Compound & Symmetry & System & Functional & V/N [Å3/atom] & experiment \\
\hline
PbZrTiSe$_{6}$ & R3 & - & r2SCAN+rVV10 & 25.1 & - \\
TiPt2Se6 & P-3m1 & at 2 GPa & rVV10 & 21.5 & - \\
Zr$_{2}$Si$_{3}$C$_{4}$Ge & I-4m2 & - & MACE-MPA-0 (machine-learned potential) & 14.3 & - \\
NiPt$_{2}$Ti & P4/mmm & - & LDA & 13.4 & - \\
delta′-NbN & - & (11-20) biaxial strain, ε = -0.5% & HSE06 & 10.4 & unstrained NbN (P63/mmc): volume 10.55 Å³/atom (diffraction) \\
MoCu2 & Fd-3m & - & r2SCAN-L & 12.8 & - \\
Ni$_{5}$Ti & Cmmm & -3% uniaxial deformation along [001] & r2SCAN+rVV10 & 10.9 & - \\
In$_{8}$Au$_{3}$Ag & Pm-3m & - & r2SCAN & 23.8 & - \\